Simulation summary

- Co8Mn3Si5 (Pm-3m), Pb at infinite dilution: r2SCAN solution energy of Pb 2.21 eV, enthalpy of dissolution per Pb atom at saturation 2.21 eV, V(cell with one Pb solute) − V(pristine cell) 11.9 Å^3
- BiTl2Te3 (Immm): RPBE (remark: on (001)) electrochemical double layer capacitance per unit area at the RPBE level 14.9 μF/cm², zero-charge potential calculated with the RPBE functional -0.19 V
- Ir4La8Sr (I4/m): r2SCAN volume 36.0 Å^3/atom
- Ag4Cu3 (R-3m): r2SCAN total magnetic moment per atom 0.00 Bohr magnetons per atom
- YPS (Pnma): r2SCAN electronic contribution to the dielectric constant from r2SCAN 10.72
- HgCuAgGeTe4 (I-4): HSE06 computed bandgap 0.22 eV
- normal spinel Mg2TiO4 (Fd-3m): r2SCAN incompressibility 167 GPa; vs experiment: bulk modulus = 166 GPa (cubic inverse spinel, powder, 300 K, high-pressure XRD)
- Bi5Ba2Rb (Cmc2_1): r2SCAN+rVV10 G-modulus 10 GPa, E-modulus 27 GPa
- Ta2Co4O9 (P-3c1), neutral O vacancy (VO), O-rich: r2SCAN formation enthalpy 5.28 eV
- CaMgSb (P4/nmm): PBEsol formation enthalpy -0.63 eV atom⁻¹
- LaCa2GeN (P4/mmm): r2SCAN+rVV10 total magnetic moment per atom 0.00 Bohr magnetons per atom
- 1T-NbTe2 (P-3m1), nonmagnetic calculation: r2SCAN+rVV10 formation enthalpy -0.51 eV atom⁻¹
- IrRu2 (Cmcm): r2SCAN+rVV10 total magnetic moment per atom 0.00 Bohr magnetons per atom
- CuCaAs2O7 (P2_1/c): r2SCAN formation enthalpy -1.71 eV atom⁻¹
- TaCuO3 (R-3c): HSE06 computed bandgap 2.10 eV; vs experiment: band gap = 2.23 eV (powder, diffuse reflectance)
- InIr (C2/m): r2SCAN total magnetic moment per atom 0.00 Bohr magnetons per atom
- La2Mn3ZnGe4 (P-4m2): r2SCAN G-modulus 55 GPa, E-modulus 134 GPa
- tetragonal LaVO4 (I41/amd): r2SCAN+rVV10 calculated density 4.67 g cm⁻³, energy relative to competing phases -165 meV/atom, cohesive energy Ec 6.72 eV atom⁻¹
- Zr2AlSi (Amm2), (001) surface: r2SCAN meta-GGA (r2SCAN) adsorption energy for *H -0.705 eV
- FeCo8 (I4/mmm), (211) surface: r2SCAN work function φ 4.55 eV
- AgMg2InTe4 (I-42m): r2SCAN+rVV10 G-modulus 13 GPa, E-modulus 35 GPa
- Nb2ScO6 (P4_2/mnm): HSE06 computed bandgap 0.00 eV
- AlTi2N MAX phase, (10-10) surface plane: r2SCAN CO adsorption energy (r2SCAN) -1.661 eV
- Ca3Ta2O8 (I41/a), interstitial Zn: the study of a defect (r2SCAN, against HSE06's band edges) defect formation energy for a midgap Fermi level, minimized over the allowed atomic chemical potentials 1.45 eV, formation energy of the interstitial with the Fermi level at midgap, referenced to the pure element 1.45 eV